First-principles data

r2SCAN and r2SCAN+rVV10 predicts that HoAgTe2 (P-421m) has a refractive indices for light polarised (across c) of 3.193 and a refractive indices for light polarised (along c) of 3.059.
DFT-r2SCAN predicts that BaZn(SeO4)2 (R-3) (at T = 300 K) has a frequency below which heat is carried in 100 nm grains (50%) of 62 cm-1 and a frequency below which heat is carried in 100 nm grains (90%) of 168 cm-1.
DFT-r2SCAN predicts that LiB6C (Amm2) has a refractive indices for light polarised (along a) of 2.920, a refractive indices for light polarised (along b) of 2.450 and a refractive indices for light polarised (along c) of 2.601.
DFT-r2SCAN gives ZnSe (R3m) an electronic permittivity of 6.33, an ionic permittivity of 2.98, a refractive index of 2.52, a birefringence of 0.014, a reflectance below the gap of 0.186 and an electronic polarisability of 6.95 Å³ per formula unit. Experiment gives ZnSe (F-43m) an electronic permittivity of 5.7. Experiment gives ZnSe (cubic, F-43m) a refractive index of 2.6 (single crystal, at 633 nm).
r2SCAN with spin–orbit coupling gives holes in SnIrS (P21/c) (remark: The undoped crystal's own electrons and holes change the coefficient by 10 μV/K or more up to 10¹⁹ per cm³ at 600 K and up to 10¹⁹ at 900 K, and the second set's often at heavier doping and lower temperature too. Those values hang on the gap, and on giving electrons and holes the same relaxation time. r2SCAN usually makes a gap too narrow. HSE06 gives these bands a gap of 0.70 eV) a Seebeck coefficient at 900 K (doping 1e+18 per cm³) of 67 μV/K, a Seebeck coefficient at 900 K (doping 1e+19 per cm³) of 137 μV/K, a Seebeck coefficient at 900 K (doping 1e+20 per cm³) of 182 μV/K and a Seebeck coefficient at 900 K (doping 1e+21 per cm³) of 79 μV/K.
DFT-r2SCAN gives Cd4OF6 (P42/nmc) a rms displacement along one axis at 0 K (Cd) of 0.038 Å, a rms displacement along one axis at 0 K (O) of 0.055 Å and a rms displacement along one axis at 0 K (F) of 0.064 Å.
DFT-r2SCAN gives shandite-type Rh3Pb2Se2 a resistivity at 300 K (a) of 79 μΩ cm and a resistivity at 300 K (c) of 110 μΩ cm.
DFT-r2SCAN predicts that Ag2CuAsS4 (I-4) (at T = 300 K) has a frequency below which heat is carried (50%) of 35 cm-1 and a frequency below which heat is carried (90%) of 130 cm-1.
DFT-r2SCAN gives takedaite (Ca3(BO3)2) a band edge's slope at 300 K (valence edge at a fixed lattice) of 0.48 meV/K, a band edge's zero point shift (valence edge at a fixed lattice) of 355 meV and a band edge's shift at 300 K (valence edge at a fixed lattice) of 431 meV.
r2SCAN and r2SCAN+rVV10 gives Mo3Te2Se4 (P3m1) a highest polar longitudinal frequency of 347 cm-1.
r2SCAN+U predicts that MgTi2VO6 (R3) (at T = 300 K) has a median free path (heat carriers) of 37 nm, a median speed (heat carriers) of 4.4 km/s and a median lifetime (heat carriers) of 7.0 ps.
DFT-r2SCAN gives MnRhAs (P-62m) a zero point swelling of 0.47 % of volume, a volume at 300 K of 15.21 Å³/atom, a density at 300 K of 8.47 g/cm³, a static bulk modulus of 145 GPa, a bulk modulus at 0 K of 142 GPa and a bulk modulus at 300 K of 137 GPa. As measured, it has a volume of 15.02 Å³/atom (diffraction) and a bulk modulus of 117.2 GPa (high-pressure X-ray diffraction).
r2SCAN with spin–orbit coupling predicts that Na2YbCdSb2 (Pmc21) (remark: The undoped crystal's own electrons and holes change the coefficient by 10 μV/K or more up to 10²¹ per cm³ at 300 K, up to 10²¹ at 600 K and up to 10²¹ at 900 K, and the second set's often at heavier doping and lower temperature too. Those values, of which some even have their sign reversed, hang on the overlap, and on giving electrons and holes the same relaxation time. r2SCAN can close a real gap. HSE06 gives these bands a gap of 0.68 eV; The holes are so heavy that they may hop rather than move in bands, which the calculation assumes) has a undoped Seebeck coefficient (300 K) of -122 μV/K, a undoped Seebeck coefficient (600 K) of -116 μV/K and a undoped Seebeck coefficient (900 K) of -114 μV/K.
DFT-r2SCAN predicts that CuGaSiSe4 (I-4) (at T = 600 K) has a frequency below which heat is carried in 100 nm grains (50%) of 44 cm-1 and a frequency below which heat is carried in 100 nm grains (90%) of 70 cm-1.
DFT-r2SCAN predicts that YInO3 (P63cm) (at T = 300 K) has a lattice thermal conductivity (a) of 12 W/(m K), a lattice thermal conductivity (b) of 12 W/(m K) and a lattice thermal conductivity (c) of 13 W/(m K).
r2SCAN+rVV10 gives ZrGeSe3S (Cmc21) an isochoric specific heat at 298 K of 0.322 J/(g K).
r2SCAN+rVV10 gives ordered Cd0.5Zn0.5Se (P-4m2) a rms displacement along one axis at 298 K (Cd) of 0.135 Å, a rms displacement along one axis at 298 K (Zn) of 0.127 Å and a rms displacement along one axis at 298 K (Se) of 0.114 Å.
r2SCAN+rVV10 and r2SCAN predicts that KSmTe2 (R-3m) has a mean longitudinal polar phonon of 20 meV.
r2SCAN+rVV10 gives Ba6P3O (Cmc21) a magnetic moment of 0.09 μB per atom.
r2SCAN with spin–orbit coupling gives CaMg2P2 (P-3m1) a undoped Seebeck coefficient (900 K) of -329 μV/K.
DFT-r2SCAN gives wurtz-stannite Ag2CdSiS4 an electronic permittivity of 5.78, an ionic permittivity of 3.01, a refractive index of 2.40, a birefringence of 0.085, a reflectance below the gap of 0.170 and an electronic polarisability of 26.1 Å³ per formula unit.
r2SCAN+rVV10 predicts that Ba2CaBi2 (Cmc21) has a highest phonon frequency of 203 cm-1, a highest longitudinal phonon frequency at gamma of 203 cm-1, a mean phonon frequency of 87 cm-1, a Debye temperature of the mean phonon frequency of 168 K, a widest phonon gap of 38 cm-1 and a zero point energy of 16.2 meV/atom.
r2SCAN+U predicts that Zn2FeCr3O8 (R-3m) has a nearest neighbours (Zn–O) of 1.96 Å, a nearest neighbours (Cr–O) of 1.99 Å and a nearest neighbours (Fe–O) of 2.02 Å.
DFT-r2SCAN predicts that Y2Pt2O7 (Fd-3m) has a volume of 12.0 Å³ per atom.
DFT-r2SCAN gives Ba2Zn (I4/mmm) a phonon-limited resistivity at 300 K of 45.0 μΩ cm.
DFT-r2SCAN gives MoTe2O7 (P21/c) (at 300 K) a frequency below which heat is carried (50%) of 35 cm-1 and a frequency below which heat is carried (90%) of 216 cm-1.
HSE06 with spin–orbit coupling predicts that electron carriers in double perovskite Sr2CaTeO6 has a highest power factor over relaxation time (with a coefficient of at least 100 microvolt per K, 600 K) of 7.6 ×10¹⁰ W/(m K² s) and a highest power factor over relaxation time (with a coefficient of at least 100 microvolt per K, 900 K) of 15 ×10¹⁰ W/(m K² s).
PBEsol+U predicts that spinel ZnCr2S4 (Fd-3m) has a highest polar longitudinal frequency of 391 cm-1.
DFT-r2SCAN gives RuPSe (P21/c) (remark: without LO-TO splitting) a highest zone-center phonon of 382 cm⁻¹.
r2SCAN with spin–orbit coupling predicts that Cu3PSe3S (Cm) (remark: The undoped crystal's own electrons and holes change the coefficient by 10 μV/K or more up to 10¹⁹ per cm³ at 600 K and up to 10²⁰ at 900 K, and the second set's often at heavier doping and lower temperature too. Those values, of which some even have their sign reversed, hang on the gap, and on giving electrons and holes the same relaxation time. r2SCAN usually makes a gap too narrow. HSE06 gives these bands a gap of 1.10 eV) has a undoped conductivity over relaxation time (best conducting, 300 K) of 0.00062 ×10¹⁸ per Ω m s, a undoped conductivity over relaxation time (best conducting, 600 K) of 0.11 ×10¹⁸ per Ω m s, a undoped conductivity over relaxation time (best conducting, 900 K) of 0.87 ×10¹⁸ per Ω m s, a undoped conductivity over relaxation time (second, 300 K) of 0.00047 ×10¹⁸ per Ω m s, a undoped conductivity over relaxation time (second, 600 K) of 0.10 ×10¹⁸ per Ω m s and a undoped conductivity over relaxation time (second, 900 K) of 0.86 ×10¹⁸ per Ω m s.
r2SCAN and r2SCAN+rVV10 predicts that AlSbO3 (R-3) has a highest polar longitudinal frequency of 823 cm-1.
r2SCAN+rVV10 predicts that AgCuCdGeSe4 (I-4) (at T = 300 K) has a lattice thermal conductivity within one 100 nm grain (a) of 0.88 W/(m K), a lattice thermal conductivity within one 100 nm grain (b) of 0.88 W/(m K) and a lattice thermal conductivity within one 100 nm grain (c) of 0.62 W/(m K).